According to SevenNet-l3i5 (machine-learned potential), Gd8O8Se3S in P-3m1 has an average volume per atom of 18.1 Å³/atom.
At the PBE+D3(BJ) level, As substituting for S (next to 1 Hf and 2 Zr) in HfZrS4 in P2/m (under +2% of biaxial strain in the (100) plane ({0001} on the underlying hexagonal axes), 1 in 16) shows a substitution energy of 2.75 eV.
According to PBEsol, the Cd₅S₄Se(1 0 0) surface in Imm2, #44 (slab thickness = 8.3 Å) has a γ_surf of 0.40 J m-2.
At the r2SCAN level, the alpha-cristobalite silicon(IV) oxide(0 0 1) surface in P4₃2₁2, #96 (slab thickness = 15.5 Å) shows a calculated direct gap E_g,dir of 4.515 eV. In experiments on bulk SiO2 (P42/mnm), the optical gap is 8.75 eV (single crystal, 290 K, optical absorption threshold).
According to PBE, the Ti₃HfN₂(0 1 0) surface in Amm2, #38 (slab thickness = 3.5 Å) (remark: doubtful: it includes the strain energy of another functional's geometry) has a γ_surf of 2.25 J m-2.
According to HSE06@PBE, the KO₃Cl phase II(112̄0) surface (slab thickness = 5.7 Å) has a calculated band gap of 6.83 eV. When bulk KO3Cl (P21/m) is measured, the band gap is 8.0 eV (reflection and photoemission yield spectra).
At the PBEsol level, a neutral missing Ge atom (site 1 of 2) in Si₃Ge₂Sn in P3m1, #156 (supercell size: 24 atoms) shows a mean outward NN displacement Δr around the defect of -0.299 Å and a maximum host-atom displacement of 0.315 Å.
According to PBE, Co₂FeMo₃B₃ in Amm2, #38 has a density of states within about 0.4 eV of the Fermi energy of 0.727 states/eV per atom, a DOS spin polarization near E_F of -1.15 % and a highest spin moment of any atom of 1.333 μ_B.
At the PBE+D3(BJ) level, a sheet of HfSn2S5Se in Cm (1 layer) shows a calculated band gap of 0.86 eV.
At the PBEsol level, Fe substituting for Zn in MgCdZnO3 in Cm (1 in 6) shows a cell length a of 11.12 Å, a length of lattice vector b of 3.325 Å, a lattice constant c of 4.724 Å, an average nearest-neighbor distance at the 4-coordinate dopant site of 1.917 Å and a relative variation of the volume per atom of 0.323 %.
According to PET-MAD-S 1.6 (machine-learned potential), the B19 PtTi(1 0 0) surface (slab thickness = 6.9 Å) has a γ_surf of 1.91 J m-2.
At the MACE-MPA-0 (machine-learned potential) level, a neutral interstitial O atom in Tl₃Br₂I in P6̄m2, #187 (24-atom supercell, elemental reference states) shows a defect formation energy of 0.23 eV.
At the vdW-DF-cx level, the FeRu(1 1 0) surface in Pm3̄m, #221 (slab thickness = 10.5 Å) (remark: doubtful: it includes the strain energy of another functional's geometry) shows a γ_surf of 2.92 J m-2.
At the PBEsol level, a nanosheet of Mo₄Se₄Te₃S shows a density of states within about 0.4 eV of the Fermi energy of 0.297 states/eV per atom.
At the LDA level, the NbScB₂(1 0 0) surface in Pmn2₁, #31 (slab thickness = 9.5 Å) (remark: doubtful: it includes the strain energy of another functional's geometry) shows a γ_surf of 2.97 J m-2.
At the PBE level, a Mo-on-Sb substitution in ilmenite-type potassium metaantimonate (1/8 substitution) (remark: doubtful) shows a highest spin moment of any atom of 0.423 μ_B.
According to PBE, the InAuTe₂(112̄0) surface in R3m, #160 (slab thickness = 9.1 Å) (remark: doubtful: it includes the strain energy of another functional's geometry) has a γ_surf of 0.12 J m-2.
According to rSCAN, GaAlIn₂Te₄ in P3m1, #156 has an orientationally averaged effective hole mass (harmonic average) of 0.278 m₀.
According to r2SCAN, NaCl-type yttrium monosulphide has an E_f of -2.29 eV atom⁻¹.
At the PET-OMAD-S+D3(BJ) (machine-learned potential) level, MoSeTe in R3m, #160 shows an E_f of -0.46 eV atom⁻¹.
According to PBEsol, the (101) surface of Ce2BiO2 in I4/mmm (7.6 Å film) (remark: doubtful) has a density of states within about 0.2 eV of the Fermi energy of 2.105 states/eV per atom and a DOS spin polarization near E_F of 91.51 %.
At the RPBE level, α-nickel sulphide in P6₃/mmc, #194 shows a density of states within about 0.4 eV of the Fermi energy of 0.820 states/eV per atom.
At the SevenNet-0 (machine-learned potential) level, a Hg-on-Ga substitution in Ti₂GaCuO₆ in R3, #146 (1/4 substitution) shows a substitution energy of 3.18 eV.
According to r2SCAN, the SnGe₄SeTe₄(112̄0) surface in R3m, #160 (slab thickness = 6.3 Å) has an EA of 4.28 eV.